r2SCAN run on Cu5RuSc6 (Cmmm) finished: d_NN(Sc–Cu) = 2.74 Å, d_NN(Sc–Ru) = 2.77 Å
r2SCAN run on AlZn3Sc2 (P6_3/mmc) finished: net magnetization = 0.059 T, spin polarization at the Fermi level = 9 %
r2SCAN run on SnLi2Rb2O4 (C2/m) finished: ΔE_f = -1.83 eV/atom
r2SCAN+rVV10 run on NpNa2Te3 (C2/m) finished: occupied Te 5p band center relative to the valence band maximum = -1.29 eV
r2SCAN with spin–orbit coupling run on CdRbCsGe (Amm2) finished: magnitude of the valence-band spin splitting = 0.00 meV, valence-band spin-splitting strength α_v = 0.08 eV Å, magnitude of the conduction-band spin splitting = 0.00 meV, CB spin-splitting coefficient α = 0.16 eV Å
r2SCAN+rVV10 shifted to the HSE06 gap run on MnNa2GeSe4 (I-4) finished: calculated absorption onset relative to the band gap = 0.16 eV, absorption threshold for vertical transitions at α = 10 μm⁻¹ = 3.12 eV, direct absorption coefficient at 589 nm = 0.00 per μm, maximum theoretical PV efficiency for a 0.5-micrometer-thick absorber (direct absorption only) = 12.6 %
r2SCAN+rVV10 run on AuPSe4 (P-1) finished: conduction-band density-of-states effective mass = 1.7 m_0, CB effective density of states at room temperature = 5.5e+19 cm^-3, energy offset of the second conduction band from the first = 0.07 eV, hole effective mass m_p* = 1.6 m_0, m_dh* = 1.8 m_0, effective valence band density of states (300 K) = 6.3e+19 cm^-3
r2SCAN run on Zn6AuPd5 (Cmmm) finished: reflectance at 450 nm = 46 %, reflectance at 550 nm = 56 %, reflectance at 633 nm = 67 %, reflectance at 650 nm = 69 %
r2SCAN+rVV10 run on PtBa8N2 (C2/m) finished: mean net atomic charge of Ba from Bader analysis = 0.68 e, mean net atomic charge of Pt from Bader analysis = -1.70 e, mean net atomic charge of N from Bader analysis = -1.86 e
r2SCAN run on IrTe2 (C2/m) finished: plasma energy = 2.09 eV, RMS Fermi velocity = 4.84 ×10⁵ m/s, product of resistivity and mean free path = 57.4 ×10⁻¹⁶ Ω m², ω_p,min = 1.27 eV, ω_p,max = 2.46 eV, ρ_0λ along the best axis = 44.3 ×10⁻¹⁶ Ω m²; vs measured: IrTe2 (P-3m1): plasma energy = 4.84 eV (roughly, in the basal plane, at 300 K, by optical reflectance, on a single crystal)
r2SCAN+rVV10 run on C15H19NO (P-1) finished: electron effective mass m* = 6.50 m_0
r2SCAN+rVV10 run on LaCsTe2 (R-3m) finished: occupied Te 5s band center relative to the valence band maximum = -9.67 eV, number of electrons in occupied 5p states per Te atom = 4.8, occupied Te 5p band center relative to the valence band maximum = -1.14 eV
r2SCAN shifted to the HSE06 gap run on Na2DyWO8P (Ibca) finished: refractive index extrapolated to infinite wavelength = 1.70, high-frequency relative permittivity = 2.90, refractive index at a wavelength of 589 nm = 1.73, static electronic birefringence = 0.040, birefringence Δn at 589 nm = 0.042, Abbe number = 48
r2SCAN run on Nb6GeSb (Pm-3) finished: unscreened free-carrier plasma energy ħω_p = 3.06 eV, position of the lowest plasmon resonance = 20.50 eV, fraction of incident sunlight absorbed by an opaque specimen = 39 %, visible light transmittance of a 10 nm film = 17 %, mean imaginary dielectric constant ε₂ due to interband transitions at wavelengths of 800 to 2500 nm = 48
HSE06 run on Sn2MnZnO6 (R3) finished: calculated energy band gap = 2.13 eV
r2SCAN run on Zr2Y (Cmcm) finished: average QTAIM atomic volume of Y = 22.0 Å^3, average QTAIM atomic volume of Zr = 28.2 Å^3
HSE06 run on CN (Pnnm) finished: calculated energy band gap = 5.22 eV
r2SCAN+U run on CaMoSiO5 (C2/c) finished: band-gap shift per unit pressure = -14.0 meV/GPa, calculated dE_g/d ln V = 1.72 eV, calculated a_V (lowest direct gap) = 0.23 eV, logarithmic volume derivative of the magnetic moment = 0.09, K = 122 GPa
r2SCAN+rVV10 run on AgBa7Sb2O2 (I4/mmm) finished: incompressibility = 37 GPa
r2SCAN run on RhTaP (P-62m) finished: imaginary part of the interband dielectric function at 0.5 eV = 65, imaginary part of the interband dielectric function at 0.75 eV = 44, imaginary part of the interband dielectric function at 1 eV = 32, imaginary part of the interband dielectric function at 1.25 eV = 33, imaginary part of the interband dielectric function at 1.5 eV = 28, imaginary part of the interband dielectric function at 2 eV = 21
r2SCAN run on Na2YMoO8P (Ibca) finished: main component V_zz of the EFG tensor at Na = -1.58 ×10²¹ V/m², Na-site field-gradient asymmetry parameter = 0.51, absolute value of eQV_zz/h at the sodium nucleus = 3.97 MHz, highest nuclear quadrupole resonance frequency of sodium = 2.07 MHz, main component V_zz of the EFG tensor at Y = -2.51 ×10²¹ V/m², Y-site field-gradient asymmetry parameter = 0.43
r2SCAN+rVV10 run on K9O2Br3F (P-3m1) finished: main component V_zz of the EFG tensor at O = 0.04 ×10²¹ V/m², O-site field-gradient asymmetry parameter = 0.00, absolute value of eQV_zz/h at the oxygen nucleus = 0.025 MHz, highest nuclear quadrupole resonance frequency of oxygen = 0.007 MHz, main component V_zz of the EFG tensor at F = 0.03 ×10²¹ V/m²
r2SCAN run on MnIrZn2 (Fm-3m) finished: Mn-site μ_spin magnitude (incl. SOC) = 3.84 μB
r2SCAN+rVV10 run on CuNH3Cl (I2_13) finished: E(VB) − E(VB−1) = 0.93 eV
r2SCAN run on Au8Ca3Si3 (C2/m) finished: imaginary part of the interband dielectric function at 0.5 eV = 83, imaginary part of the interband dielectric function at 0.75 eV = 44, imaginary part of the interband dielectric function at 1 eV = 34, imaginary part of the interband dielectric function at 1.25 eV = 29, imaginary part of the interband dielectric function at 1.5 eV = 23, imaginary part of the interband dielectric function at 2 eV = 17
r2SCAN+rVV10 run on In3Te (R-3m) finished: imaginary part of the interband dielectric function at 3 eV = 12, imaginary part of the interband dielectric function at 5 eV = 3.1
r2SCAN shifted to the HSE06 gap run on ScSr2SbO6 (I4/m) finished: absorption threshold for vertical transitions at α = 1 μm⁻¹ = 6.54 eV, calculated absorption onset relative to the band gap = 0.89 eV, absorption threshold for vertical transitions at α = 10 μm⁻¹ = 6.70 eV, direct absorption coefficient at 589 nm = 0.00 per μm, maximum theoretical PV efficiency for a 0.5-micrometer-thick absorber (direct absorption only) = 0.0 %
HSE06 run on BiBSe3O9 (P2_1/c) finished: calculated energy band gap = 4.72 eV
r2SCAN+U run on WTl2RbF6 (C2/m) finished: main component V_zz of the EFG tensor at Rb = -6.06 ×10²¹ V/m², Rb-site field-gradient asymmetry parameter = 0.32, absolute value of eQV_zz/h at the rubidium nucleus = 19.5 MHz, highest nuclear quadrupole resonance frequency of rubidium = 9.94 MHz, main component V_zz of the EFG tensor at Tl = 4.40 ×10²¹ V/m², Tl-site field-gradient asymmetry parameter = 0.57
r2SCAN+U run on FeCu2SbO6 (P1) finished: d_NN(Cu–O) = 1.93 Å, d_NN(Fe–O) = 1.94 Å, d_NN(Sb–O) = 1.95 Å
r2SCAN+rVV10 run on HgH2SeBr2 (Cmc21) finished: main component V_zz of the EFG tensor at Br = -20.2 ×10²¹ V/m², Br-site field-gradient asymmetry parameter = 0.71, absolute value of eQV_zz/h at the bromine nucleus = 151 MHz, highest nuclear quadrupole resonance frequency of bromine = 81.6 MHz
r2SCAN run on HgMgSi2As4 (I-4) finished: absolute value of eQV_zz/h at the arsenic nucleus = 118 MHz, highest nuclear quadrupole resonance frequency of arsenic = 62.2 MHz